Simulation summary

Calculations on neutral interstitial nitrogen in WRuN2 (#156) (32-atom cell, chemical potentials of the pure elements) with PET-OMAD-S (machine-learned potential) yield an energy of formation of 5.06 eV.

Calculations on BaSrAu10 (#191) with DFT-PBEsol yield a ΔEf of -0.43 eV per atom.

With DFT-PBEsol, we obtain for the (001) surface of γ-SnF2 (P41212) (12.4 Å film) an average nearest-neighbor distance of 2.089 angstrom, a film thickness measured between the outermost atomic centers of 11.69 angstrom and a minimum interatomic distance of 2.084 angstrom.

With DFT-r2SCAN, we obtain for a neutral B interstitial in hcp Cu (P63/mmc) (36-atom cell) a maximum change in position of a host atom of 0.145 angstrom.

With DFT-PBEsol, we obtain for a (001) surface slab of Ca2CuO3 (approximately 12 Å thick, with Sr on the outermost Ca sites) (remark: doubtful) a DOS within ~0.2 eV of EF of 0.119 states/eV per atom.

With DFT (LDA), we obtain for the (100) beta-NaFeO2-type LiGaS2 surface (9.8 Å thick film) a calculated Eg^dir of 2.371 eV. As measured, bulk LiGaS2 (orthorhombic Pna21) has a band gap of 4.15 eV (single crystal, optical absorption).

With DFT-PBE, we obtain for the (110) chalcopyrite AgGaS2 surface (6.1 Å thick film) a calculated Eg^dir of 1.929 eV. Experimentally, bulk AgGaS2 (chalcopyrite, I-42d) has a band gap of 2.7 eV (298 K).

With HSE06@PBE, we obtain for a free-standing 2D crystal of r-BN (thickness of 4 layers) a calculated Eg^dir of 5.646 eV. As measured, BN (hexagonal (layered), P63/mmc) has a smallest direct gap of 6.42 eV (film, 300 K, photocurrent excitation spectroscopy).

Calculations on the (001) EuS surface (#225) (11.4 Å thick film) with DFT-PBE (remark: doubtful: it includes the strain energy of another functional's geometry) yield a surface energy per unit area of 0.34 J/m^2.

Calculations on GaBNSb (#160) with DFT-PBEsol yield a DOS within ~0.2 eV of EF of 0.129 states/eV per atom.

Calculations on oxygen on the nitrogen site (next to 4 Hf, 1 Ti and 1 Zr) in HfZrTiN3 (#107) (dopant: O, 6.67%) with DFT (LDA) yield a DOS within ~0.4 eV of EF of 0.378 states/eV per atom.

With DFT-PBEsol, we obtain for molybdenum on the tantalum site in Ta2O5 (#65) (substitution level 1/8) a lattice parameter a of 3.850 angstrom, a b lattice parameter of 12.89 angstrom, a lattice parameter c of 3.878 angstrom, a mean dopant-site bond length (CN = 6) of 1.963 angstrom and a ΔV/V (per-atom volumes) of -0.173 %.

With DFT-r2SCAN, we obtain for bromine on the selenium site (4-fold site) in monoclinic Ni3Se4 (substitution level 1/16) a DOS within ~0.4 eV of EF of 0.624 states/eV per atom.

Calculations on a neutral lead-site vacancy (site 3 of 3) in Pb3Sn2S4Se (#8) (30-atom cell, chemical potentials of the pure elements) with PET-MAD-S 1.6 (machine-learned potential) yield an energy of formation of 1.17 eV.

With MACE-MPA-0 (machine-learned potential), we obtain for SiGe3 (#115) a θD from the mean sound velocity of 362.7 K.

With revPBE, we obtain for AlFe3Co2Ni2 (#107) a calculated electronic band gap of 0.00 eV.

With DFT-PBEsol, we obtain for cubic Mg2Sn a lattice parameter a of 6.736 angstrom. In experiments on it, a = 6.765 Å (300 K).

With DFT-PBEsol, we obtain for neutral interstitial selenium in Sn2SeTe (#166) (28-atom cell, chemical potentials of the pure elements) (remark: doubtful) an energy of formation of 1.63 eV.

With DFT-PBEsol, we obtain for a neutral Si vacancy in B20 NiSi (P213) (32-atom cell) a DOS within ~0.4 eV of EF of 0.336 states/eV per atom.

Calculations on the (0001) surface of LiIn2 (P-3m1) (14.4 Å film) with PBE+D3(BJ) (remark: doubtful: the k-mesh, or the interpolation on it, may be too coarse) yield a work function φ of 4.20 eV.

With DFT-PBEsol, we obtain for Zr substituting for Hf (3-fold site) in Hf8C5 (R-3m) (1 in 16) (remark: doubtful: it includes the strain energy of another functional's geometry) a substitution energy E_sub of 0.07 eV.

With DFT-r2SCAN, we obtain for SrPd2As2 (I4/mmm) a DOS within ~0.2 eV of EF of 0.368 states/eV per atom.

Calculations on Mg3SiGe2N6 (#157) with DFT-PBEsol yield a modulus of rigidity (Hill average) of 75.18 GPa, a VRH Young's modulus of 192.3 GPa, a frequency of the highest optical mode at Γ in the computed cell of 991.7 cm⁻¹ and a ΔE_mix vs. P3m1 MgGeN2 and P3m1 MgSiN2 of -6.105 meV/atom.

With DFT-PBE, we obtain for a neutral Li interstitial in BaSrIn4As4 (P-3m1) (30-atom cell, from the pure elements) (remark: doubtful) an energy of formation of 0.18 eV.

Calculations on a neutral tungsten-site vacancy in W2AlN (#194) (32-atom cell, chemical potentials of the pure elements) with optB88-vdW (remark: doubtful: it includes the strain energy of another functional's geometry) yield an energy of formation of -0.13 eV.

Calculations on the (100) surface of Sr2Pb3 (P4/mbm) (8.4 Å film) with DFT-PBE yield a work function φ of 3.27 eV.

Calculations on the (111) surface of Rh (Fm-3m) (8.7 Å film) with DFT-PBE yield a N(EF) of 1.512 states/eV per atom.

Calculations on the (10-10) surface of wurtzite ZnO (P63mc) (14.2 Å film) with PBE+D3 yield an IP of 5.84 eV. In experiments on it, the ionisation energy is 7.82 eV ((10-10) face).

With DFT-PBE, we obtain for the (001) MnFe2 surface (#69) (11.9 Å thick film) a DOS within ~0.2 eV of EF of 1.174 states/eV per atom, a degree of spin polarisation around EF of 33.12 % and a largest on-site spin moment of 2.355 μ_B.

With HSE06@PBE, we obtain for a sheet of 1T-HfS2 (P-3m1) (3 layers) an IP of 6.86 eV.

Calculations on a neutral aluminum-on-indium antisite defect (site 2 of 3) in In5AlSb6 (#25) (24-atom cell, chemical potentials of the pure elements) with DFT-PBE (remark: doubtful: it includes the strain energy of another functional's geometry) yield an energy of formation of -0.19 eV.

With DFT (LDA), we obtain for sodium on the lithium site in Li2FeCoP2 (#115) (substitution level 1/8) (remark: doubtful: it includes the strain energy of another functional's geometry) a substitution energy E_sub of 0.84 eV.